First-principles data

Mo1 Ti1 (space group Pm$\bar{3}$m, No. 221)
functional: PBEsol
electronic DOS in a window of about ±0.2 eV centered on the Fermi energy: 1.685 states/eV per atom
mean Fermi velocity ⟨v$_{F}$⟩: 4.243 10⁵ m/s
ħω_p (directional average): 8.665 eV
direction-averaged ρλ: 3.642 10⁻¹⁶ Ω m²

rock-salt ZrC (space group Fm-3m), at 6 GPa
functional: PBEsol
electronic DOS in a window of about ±0.2 eV centered on the Fermi energy: 0.151 states/eV per atom
mean Fermi velocity ⟨v$_{F}$⟩: 5.610 10⁵ m/s
ħω_p (directional average): 3.249 eV
direction-averaged ρλ: 30.20 10⁻¹⁶ Ω m²

rock-salt LaS (space group Fm-3m), +2% biaxial strain in the (001) plane, other dimensions held
functional: r2SCAN
electronic DOS in a window of about ±0.2 eV centered on the Fermi energy: 0.592 states/eV per atom
mean Fermi velocity ⟨v$_{F}$⟩: 6.803 10⁵ m/s
ħω_p (directional average): 5.616 eV
intraband plasma energy for polarisation parallel to the basal plane: 5.539 eV
c-axis Drude plasma frequency: 5.765 eV
direction-averaged ρλ: 11.69 10⁻¹⁶ Ω m²

tetragonal lanthanum dicarbide (space group I4/mmm, No. 139), (001) in-plane biaxial strain of +2.4%
functional: r²SCAN+SOC
electronic DOS in a window of about ±0.2 eV centered on the Fermi energy: 0.339 states/eV per atom
mean Fermi velocity ⟨v$_{F}$⟩: 7.335 10⁵ m/s
strain-induced change in total energy: 12.21 meV atom⁻¹
average in-plane normal stress (+ tensile, − compressive): 4.464 GPa

Ba1 Mg4 (space group I4/mmm, No. 139)
functional: LDA
electronic DOS in a window of about ±0.2 eV centered on the Fermi energy: 0.847 states/eV per atom

D022 titanium trialuminide, ε$_{biax}$ = +1.5% in the (001) plane, all other strains zero
functional: PBE
electronic DOS in a window of about ±0.2 eV centered on the Fermi energy: 0.466 states/eV per atom
mean Fermi velocity ⟨v$_{F}$⟩: 4.383 10⁵ m/s
strain-induced change in total energy: 6.250 meV atom⁻¹
average in-plane normal stress (+ tensile, − compressive): 3.865 GPa

NaIn (space group Fd-3m), +1.2% biaxial strain in the (001) plane
functional: r2SCAN
electronic DOS in a window of about ±0.2 eV centered on the Fermi energy: 0.162 states/eV per atom
mean Fermi velocity ⟨v$_{F}$⟩: 7.229 10⁵ m/s
strain-induced change in total energy: 0.845 meV atom⁻¹
average in-plane normal stress (+ tensile, − compressive): 0.451 GPa

N1 Ru1 W1 (space group P4/nmm, No. 129)
functional: TPSS
electronic DOS in a window of about ±0.2 eV centered on the Fermi energy: 0.697 states/eV per atom

Re1 Ta1 (space group P4/nmm, No. 129)
functional: LDA
electronic DOS in a window of about ±0.2 eV centered on the Fermi energy: 0.651 states/eV per atom
mean Fermi velocity ⟨v$_{F}$⟩: 3.947 10⁵ m/s

L12 Au$_{3}$Cu
functional: r2SCAN
electronic DOS in a window of about ±0.2 eV centered on the Fermi energy: 0.319 states/eV per atom
mean Fermi velocity ⟨v$_{F}$⟩: 8.980 10⁵ m/s
ħω_p (directional average): 7.464 eV
direction-averaged ρλ: 10.29 10⁻¹⁶ Ω m²

AlB2-type scandium diboride, (10$\bar{1}$0) in-plane biaxial strain of -1.6%
functional: PBEsol
electronic DOS in a window of about ±0.2 eV centered on the Fermi energy: 0.298 states/eV per atom
mean Fermi velocity ⟨v$_{F}$⟩: 6.139 10⁵ m/s
ħω_p (directional average): 5.741 eV
direction-averaged ρλ: 9.560 10⁻¹⁶ Ω m²
strain-induced change in total energy: 8.272 meV atom⁻¹
average in-plane normal stress (+ tensile, − compressive): -8.728 GPa

Al1 Cu1 Ta2 (space group P4/mmm, No. 123)
functional: r2SCAN
electronic DOS in a window of about ±0.2 eV centered on the Fermi energy: 0.693 states/eV per atom
mean Fermi velocity ⟨v$_{F}$⟩: 3.760 10⁵ m/s
Hill shear modulus: 74.12 GPa
Young's modulus (Voigt–Reuss–Hill average): 195.3 GPa
stiffness matrix element C11: 335.2 GPa
stiffness matrix element C12: 88.60 GPa

alpha-Sn (space group Fd-3m), -3% biaxial strain in the (001) plane
functional: MS2
electronic DOS in a window of about ±0.2 eV centered on the Fermi energy: 0.047 states/eV per atom

C1 N2 Ti2 V1 (space group I4mm, No. 107)
functional: PBE
electronic DOS in a window of about ±0.2 eV centered on the Fermi energy: 0.445 states/eV per atom

Ag1 Ni2 Sn1 (space group Fm$\bar{3}$m, No. 225)
functional: PBEsol
electronic DOS in a window of about ±0.2 eV centered on the Fermi energy: 0.556 states/eV per atom
mean Fermi velocity ⟨v$_{F}$⟩: 6.247 10⁵ m/s
Hill shear modulus: 34.59 GPa
Young's modulus (Voigt–Reuss–Hill average): 96.83 GPa
stiffness matrix element C11: 170.9 GPa
stiffness matrix element C12: 156.3 GPa

Cu2 Pt1 (space group Fd$\bar{3}$m, No. 227), keeping the MgCu$_{2}$ lattice
functional: PBE
electronic DOS in a window of about ±0.2 eV centered on the Fermi energy: 0.384 states/eV per atom

NaCl-type zinc selenide
functional: r²SCAN+rVV10
remark: doubtful
electronic DOS in a window of about ±0.2 eV centered on the Fermi energy: 0.182 states/eV per atom

B2 cobalt aluminide (space group Pm$\bar{3}$m, No. 221), at 15 GPa
functional: PBEsol
electronic DOS in a window of about ±0.2 eV centered on the Fermi energy: 0.361 states/eV per atom
mean Fermi velocity ⟨v$_{F}$⟩: 3.520 10⁵ m/s
ħω_p (directional average): 4.204 eV
direction-averaged ρλ: 16.49 10⁻¹⁶ Ω m²

Be1 Cu2 S2 (space group I4/mmm, No. 139)
functional: r²SCAN+rVV10
electronic DOS in a window of about ±0.2 eV centered on the Fermi energy: 0.245 states/eV per atom

L1₁-ordered PtCu, (0001) in-plane biaxial strain of +2%
functional: PBEsol
remark: doubtful
electronic DOS in a window of about ±0.2 eV centered on the Fermi energy: 0.471 states/eV per atom
strain-induced change in total energy: 12.66 meV atom⁻¹

rutile rhodium dioxide
functional: PBEsol
electronic DOS in a window of about ±0.2 eV centered on the Fermi energy: 0.594 states/eV per atom
ħω_p (directional average): 3.719 eV
intraband plasma energy for polarisation parallel to the basal plane: 3.897 eV
c-axis Drude plasma frequency: 3.333 eV
direction-averaged ρλ: 11.13 10⁻¹⁶ Ω m²
(ρλ)_ab: 10.64 10⁻¹⁶ Ω m²

Hf1 N4 Nb3 (space group P$\bar{6}$m2, No. 187)
functional: LDA
electronic DOS in a window of about ±0.2 eV centered on the Fermi energy: 0.183 states/eV per atom

α-zirconium (space group P6$_{3}$/mmc, No. 194)
functional: r2SCAN
electronic DOS in a window of about ±0.2 eV centered on the Fermi energy: 0.822 states/eV per atom
mean Fermi velocity ⟨v$_{F}$⟩: 3.854 10⁵ m/s

rocksalt hafnium nitride, at 4.5 GPa
functional: PBE
electronic DOS in a window of about ±0.2 eV centered on the Fermi energy: 0.306 states/eV per atom
mean Fermi velocity ⟨v$_{F}$⟩: 10.80 10⁵ m/s
ħω_p (directional average): 9.262 eV
direction-averaged ρλ: 6.539 10⁻¹⁶ Ω m²
measured: HfN (Fm-3m): plasma energy 8.01 eV (film, 295 K, Drude-Lorentz fit to published optical spectra)

B2 ScPt
functional: LDA
electronic DOS in a window of about ±0.2 eV centered on the Fermi energy: 0.600 states/eV per atom
mean Fermi velocity ⟨v$_{F}$⟩: 7.552 10⁵ m/s

Mo3TiN4 (space group Pm-3m)
functional: PBE
remark: doubtful
electronic DOS in a window of about ±0.2 eV centered on the Fermi energy: 0.725 states/eV per atom

bcc rubidium, (001) in-plane biaxial strain of -1.6%
functional: WC
electronic DOS in a window of about ±0.2 eV centered on the Fermi energy: 0.891 states/eV per atom
mean Fermi velocity ⟨v$_{F}$⟩: 7.334 10⁵ m/s

C1 Mo1 W1 (space group P3m1, No. 156), keeping the HfMoC lattice
functional: r2SCAN
electronic DOS in a window of about ±0.2 eV centered on the Fermi energy: 0.596 states/eV per atom
mean Fermi velocity ⟨v$_{F}$⟩: 5.618 10⁵ m/s
ħω_p (directional average): 6.165 eV
intraband plasma energy for polarisation parallel to the basal plane: 5.759 eV
c-axis Drude plasma frequency: 6.904 eV
direction-averaged ρλ: 8.184 10⁻¹⁶ Ω m²

platinum monobismuthide (space group P6$_{3}$/mmc, No. 194), keeping the PtSn lattice
functional: PBEsol
electronic DOS in a window of about ±0.2 eV centered on the Fermi energy: 0.421 states/eV per atom

C1 N1 Nb1 V1 (space group P3m1, No. 156)
functional: r2SCAN
electronic DOS in a window of about ±0.2 eV centered on the Fermi energy: 0.629 states/eV per atom
mean Fermi velocity ⟨v$_{F}$⟩: 2.890 10⁵ m/s

NbTa2C3 (space group P-3m1), on the lattice of HfTa2C3
functional: PBEsol
electronic DOS in a window of about ±0.2 eV centered on the Fermi energy: 0.332 states/eV per atom
ħω_p (directional average): 7.363 eV
intraband plasma energy for polarisation parallel to the basal plane: 7.393 eV
c-axis Drude plasma frequency: 7.301 eV
direction-averaged ρλ: 7.565 10⁻¹⁶ Ω m²
ρ$_{0λ}$ along c: 7.787 10⁻¹⁶ Ω m²

NiAs-type lanthanum monoiodide
functional: PBEsol
electronic DOS in a window of about ±0.2 eV centered on the Fermi energy: 0.552 states/eV per atom
mean Fermi velocity ⟨v$_{F}$⟩: 3.931 10⁵ m/s
Hill shear modulus: 35.85 GPa
Young's modulus (Voigt–Reuss–Hill average): 87.50 GPa
stiffness matrix element C11: 83.15 GPa
stiffness matrix element C12: 28.51 GPa